First-principles data

| Crystal | Symmetry | Case | Theory | Result | measured |
|---|---|---|---|---|---|
| tetragonal RuTa | - | biaxially strained by +1% in the (110) plane | GGA-PBEsol | average volume per atom 15.6 A^3/atom | unstrained RuTa (P4/mmm): volume 15.37 Å³/atom (diffraction) |
| tungsten disulfide (WS$_{2}$) | - | 2D form, lattice parameters set to WSe$_{2}$ values | r2SCAN meta-GGA | ionization potential (IP) 5.64 eV | - |
| chromium tantalate (CrTaO$_{4}$) | Cmmm | lattice parameters set to CrVO$_{4}$ values | RPBE | net spin moment 0.50 μB per atom | - |
| Sc$_{2}$LaS$_{4}$Br | P4/mmm | shear strain of +4.5% between the [001] and [100] directions | GGA-PBE | effective mass of electrons 0.73 m_e | - |